Computed values

With hybrid DFT (HSE06), we obtain for BaMg2As2O8 (R-3) a calculated widest gap near the Fermi level of 5.868 eV and a calculated gap between filled and empty levels of 5.868 eV.

Calculations on Au at the Zn position (Au_Zn) in MgTl2ZnF6 (Fm-3m) (1 of 4 replaced) with B3PW91 (remark: doubtful: the run may have ended in a false, metastable or unconverged electronic or spin state) yield a calculated widest gap near the Fermi level of 3.227 eV, a calculated gap between filled and empty levels of 0.000 eV and a largest spin moment on one atom of 0.687 μB.

With DFT-LDA, we obtain for a neutral Zn antisite on the Mg site (Zn_Mg) (site 1 of 2) in Mg4CdZnO6 (C2/m) (calculated in a cell of 24 atoms) a calculated widest gap near the Fermi level of 2.073 eV and a calculated gap between filled and empty levels of 2.073 eV.

Calculations on Li2AcBS4 (I-42m) with DFT (r2SCAN) yield a calculated widest gap near the Fermi level of 2.276 eV and a calculated gap between filled and empty levels of 2.276 eV.

Calculations on a neutral Fe antisite on the S site (Fe_S) in eldfellite (NaFeS2O8) (calculated in a cell of 36 atoms) with DD-PBE0 (remark: not the ground state) yield a calculated widest gap near the Fermi level of 3.696 eV, a calculated gap between filled and empty levels of 3.696 eV, a net spin moment of the cell of 17 μB and a largest spin moment on one atom of 4.201 μB.

Calculations on SnB2O3F2 (P31m) with hybrid DFT (HSE06) yield a calculated widest gap near the Fermi level of 5.802 eV and a calculated gap between filled and empty levels of 5.802 eV. In the lab, SnB2O3F2 (P31m) shows a band gap of 5.1 eV (powder, UV-vis reflectance).

Calculations on RaCoO6At (P312) with hybrid DFT (HSE06) yield a calculated widest gap near the Fermi level of 2.246 eV and a calculated gap between filled and empty levels of 2.246 eV.

With HISS, we obtain for 4H-SiC (P63mc) a calculated widest gap near the Fermi level of 3.696 eV and a calculated gap between filled and empty levels of 3.696 eV. Experiment gives it a band gap of 3.23 eV (4H, approximate).

With DSH, we obtain for CaNb2O6 (C2/m) a calculated widest gap near the Fermi level of 6.679 eV and a calculated gap between filled and empty levels of 6.679 eV.

Calculations on Ag3Bi3ZrS8 (R-3m) with HSE12 yield a calculated widest gap near the Fermi level of 1.505 eV and a calculated gap between filled and empty levels of 1.505 eV.

Calculations on a neutral Sb-on-As antisite in Al6PAsSb4 (P1) (48-atom cell) with hybrid DFT (HSE06) yield a calculated widest gap near the Fermi level of 1.504 eV and a calculated gap between filled and empty levels of 1.504 eV.

With hybrid DFT (HSE06), we obtain for Ca at the K position (Ca_K) (next to 4 Ag, 4 As, 4 K and 3 Na) in K3NaAg2As2 (Pm) (1 of 12 replaced) a calculated widest gap near the Fermi level of 1.105 eV and a calculated gap between filled and empty levels of 0.000 eV.

With r²SCAN+rVV10, we obtain for Ni6V6O19Cl2 (P1) (near pair) a calculated widest gap near the Fermi level of 1.097 eV and a calculated gap between filled and empty levels of 0.065 eV.

Calculations on C at the P position (C_P) in Al6N5P (P31m) (1 of 6 replaced) with hybrid DFT (HSE06) yield a calculated widest gap near the Fermi level of 3.205 eV, a calculated gap between filled and empty levels of 1.087 eV, a net spin moment of the cell of 1 μB and a largest spin moment on one atom of 0.361 μB.

Calculations on the neutral Sr vacancy (V_Sr) in SrCa2TeO6 (R-3) (calculated in a cell of 40 atoms) with hybrid DFT (HSE06) yield a calculated widest gap near the Fermi level of 4.189 eV, a calculated gap between filled and empty levels of 0.745 eV, a net spin moment of the cell of 2 μB and a largest spin moment on one atom of 0.328 μB.

With HSE06+D3(BJ), we obtain for neutral Li at an interstitial site (Li_i) in BSF (Amm2) (calculated in a cell of 24 atoms) a calculated widest gap near the Fermi level of 3.070 eV and a calculated gap between filled and empty levels of 0.000 eV.

With rev-vdW-DF2, we obtain for a neutral Te antisite on the S site (Te_S) (next to 1 Sn and 2 Te) in a sheet of SnTeS4 (calculated in a cell of 36 atoms) a calculated widest gap near the Fermi level of 0.768 eV and a calculated gap between filled and empty levels of 0.768 eV.

With hybrid DFT (HSE06), we obtain for Sb at the Mg position (Sb_Mg) in RbKMgCl4 (I4mm) (1 of 5 replaced) a calculated widest gap near the Fermi level of 1.985 eV, a calculated gap between filled and empty levels of 1.940 eV, a net spin moment of the cell of 1 μB and a largest spin moment on one atom of 0.401 μB.

Calculations on a neutral Ga-on-Zn antisite in ZnGa2O4 (Imma) (28-atom cell) with hybrid DFT (HSE06) yield a calculated widest gap near the Fermi level of 2.808 eV and a calculated gap between filled and empty levels of 0.000 eV.

With HSE06+D3(BJ), we obtain for a neutral Cu interstitial (Cu_i) in CuAsSe2 (Pnma) (calculated in a cell of 32 atoms) a calculated widest gap near the Fermi level of 0.411 eV and a calculated gap between filled and empty levels of 0.000 eV.

With DFT (r2SCAN), we obtain for La2ScFeO6 (P-1) (remark: not the ground state) a calculated widest gap near the Fermi level of 1.395 eV and a calculated gap between filled and empty levels of 1.395 eV.

With DFT (r2SCAN), we obtain for Ba substituting for La in La2NiO4 (Cmce) (25% Ba) a calculated widest gap near the Fermi level of 0.517 eV and a calculated gap between filled and empty levels of 0.517 eV. Experimentally, undoped La2NiO4 (Cmce) has an optical gap of 4.0 eV (for charge-transfer excitations, at an unstated temperature).

Calculations on Cl at the O position (Cl_O) (site 2 of 5) in LuScHfO5 (Cmc21) (1 of 20 replaced) with hybrid DFT (HSE06) yield a calculated widest gap near the Fermi level of 2.890 eV, a calculated gap between filled and empty levels of 1.576 eV, a net spin moment of the cell of 1 μB and a largest spin moment on one atom of 0.058 μB.

With DFT (r2SCAN), we obtain for a boron dopant on a zinc site (site 1 of 2) in monoclinic zinc diphosphide (1 in 8) (remark: doubtful: the k-mesh, or the interpolation on it, may be too coarse) a calculated widest gap near the Fermi level of 0.479 eV. When undoped ZnP2 (beta, monoclinic, P21/c) is measured, the band gap is 1.6 eV (exciton optical spectroscopy).